Crystal & Space group & Case & experiment & Theory & Remark & Result \\
\hline
Ti₃AgN₂ (titanium silver nitride) & #194 & - & - & LDA & doubtful: the average over energy may be far from the value at the Fermi level itself, and can even change the other way & electronic DOS in a window of about ±0.4 eV centered on the Fermi energy 0.649 states/eV per atom \\
RuO2 & P42/mnm & +1% biaxial strain in the (110) plane & unstrained RuO2 (P42/mnm): volume 10.46 Å³/atom (diffraction) & LDA & - & volume per atom 10.2 Å3/atom \\
Mg-Au-Pd compound MgAuPd$_2$ & P4/mmm, No. 123 & - & - & PBEsol & - & elastic stiffness constant C$_{13}$ 135.2 GPa; elastic stiffness constant C$_{33}$ 187.8 GPa; elastic stiffness constant C$_{44}$ 84.67 GPa; Poisson's ratio from the Hill-averaged bulk and shear moduli 0.339; longitudinal sound velocity v$_l$ (polycrystalline) 4.346 km s⁻¹; isotropic aggregate V$_S$ 2.145 km s⁻¹ \\
CaFeOS & P2$_1$, No. 4 & -2.4% isotropic strain within the (100) plane & - & HSE06 & doubtful: a label or description may not fit the structure that was computed & out-of-plane strain normal to (100) 1.840 % \\
francium scandium fluoride Fr$_3$ScF$_6$ & I4/m, No. 87 & - & - & r2SCAN+SOC & - & formation energy -3.50 eV per atom \\
wurtzite CdS & P63mc & +2.25% shear strain between [0001] and [1-100] & - & Stillinger-Weber (force field) & - & E$_{strained}$ − E$_{unstrained}$ 1.531 meV atom⁻¹; shearing stress 0.884 GPa \\
calcium platinum oxide Ca$_2$PtO$_4$ & Pbam, No. 55 & - & - & HSE06 & - & theoretical lowest direct bandgap 3.251 eV \\
ordered Ba$_{0.5}$Sr$_{0.5}$La$_2$MgO$_5$ & I422, No. 97 & - & - & HISS & - & theoretical bandgap 5.80 eV \\
Hf$_4$CB$_3$ & Pm$\bar{3}$m, No. 221 & - & - & SevenNet-l3i5 (machine-learned potential) & - & compression modulus 198 GPa \\
NaLiZnSe₂ (sodium lithium zinc selenide) & #156 & - & - & DSH & - & theoretical bandgap 2.83 eV \\
B2 TiAl & - & - & - & r2SCAN+rVV10 & - & electronic DOS in a window of about ±0.2 eV centered on the Fermi energy 0.955 states/eV per atom; average Fermi velocity 3.155 10⁵ m/s \\
Mg4SiGeO8 & P3m1 & - & - & r2SCAN & - & a-axis length 5.968 Å; unit cell dimension c 4.858 Å; volumetric mass density 3.611 g/cc; avg. NN distance r$_{NN}$ 1.802 Å \\
TaAs & I41md & - & - & SevenNet-0+D3(BJ) (machine-learned potential) & - & lowest optical phonon frequency at Γ (imaginary shown as negative) 83.84 1/cm \\
magnesium palladium copper silicide MgPdCuSi & F$\bar{4}$3m, No. 216 & - & - & HSE06 & - & electronic DOS in a window of about ±0.2 eV centered on the Fermi energy 0.212 states/eV per atom; average Fermi velocity 11.97 10⁵ m/s \\
ordered Cs$_{0.5}$K$_{0.5}$Se$_{0.5}$S$_{0.5}$ & P3m1, No. 156 & - & - & WC & doubtful & hole eff. mass (directional harmonic avg.) 1.826 m_0 \\
dehydroxylated pyrophyllite (Al$_2$Si$_4$O$_{11}$) & - & - & - & GW (G₀W₀@r2SCAN) & - & theoretical lowest direct bandgap 7.437 eV \\
MgZnSi & F-43m & - & - & HSE06 & - & compression modulus 69 GPa \\
Sc-Hg-In compound Sc$_2$HgIn & Fm$\bar{3}$m, No. 225 & - & - & r2SCAN & - & formation energy -0.52 eV per atom \\
calcium palladium antimonide CaPd$_2$Sb & R$\bar{3}$m, No. 166 & - & - & r2SCAN & doubtful: two programs disagree under PBEsol & c-axis unscreened plasma energy 2.773 eV; bulk resistivity × MFP, c direction 31.72 10⁻¹⁶ Ω m² \\
ordered Al$_{1.5}$Ga$_{0.5}$O$_3$ & Pc, No. 7 & uniaxial strain ε = +2% along [010] & - & PBEsol & - & volume per atom 8.7 Å3/atom \\
K2CaCd2Te4 & C2/m & - & - & PBEsol & without LO-TO splitting & top zone-centre optical mode 196 1/cm \\
δ-WC & - & - & volume 10.32 Å³/atom (diffraction) & optPBE-vdW & - & volume per atom 10.7 Å3/atom \\
VS2 & R-3m & - & - & LDA (VWN) & - & electronic DOS in a window of about ±0.2 eV centered on the Fermi energy 0.820 states/eV per atom; average Fermi velocity 2.662 10⁵ m/s; max. atomic spin moment m$_s$ 0.001 μ_B \\
Ta-Rh-Pt-Cu compound TaRhPtCu & F$\bar{4}$3m, No. 216 & - & - & r2SCAN & - & volume per atom 14.7 Å3/atom \\
V-Pd compound VPd$_2$ & Cmcm, No. 63 & - & - & PBEsol & without LO-TO splitting & top zone-centre optical mode 233 1/cm \\
gallium arsenide GaAs & - & - & band gap 1.42 eV (300 K, bulk) & PBEsol & - & theoretical bandgap 0.42 eV \\
rubidium potassium oxide RbKO & P4$_2$/mmc, No. 131 & - & - & MS-B86bl & - & volume per atom 25.9 Å3/atom \\
tungsten vanadium silicide W$_2$VSi$_6$ & C222, No. 21 & - & - & HSE06 & - & electronic DOS in a window of about ±0.2 eV centered on the Fermi energy 0.211 states/eV per atom \\
rubidium thallium potassium hydride Rb$_2$TlKH$_4$ & Cmmm, No. 65 & constrained to the CsRb$_2$KH$_4$ lattice & - & PBEsol & - & theoretical lowest direct bandgap 2.011 eV \\
TiZn2Sb & I-4m2 & - & - & r2SCAN & - & volumetric mass density 7.359 g/cc; avg. NN distance r$_{NN}$ 2.771 Å; a-axis length 3.919 Å; unit cell dimension c 8.829 Å; average nearest-neighbor distance at the 12-coordinate Ti site 2.891 Å \\
lanthanum germanide La$_3$Ge & I4/mmm, No. 139 & constrained to the La$_3$Sn lattice & - & r2SCAN & - & bulk resistivity × MFP, c direction 15.46 10⁻¹⁶ Ω m² \\
Fe-Co-Al compound FeCoAl$_2$ & Fm$\bar{3}$m, No. 225 & at p = 10 GPa & - & HSE06 & - & volume per atom 10.7 Å3/atom \\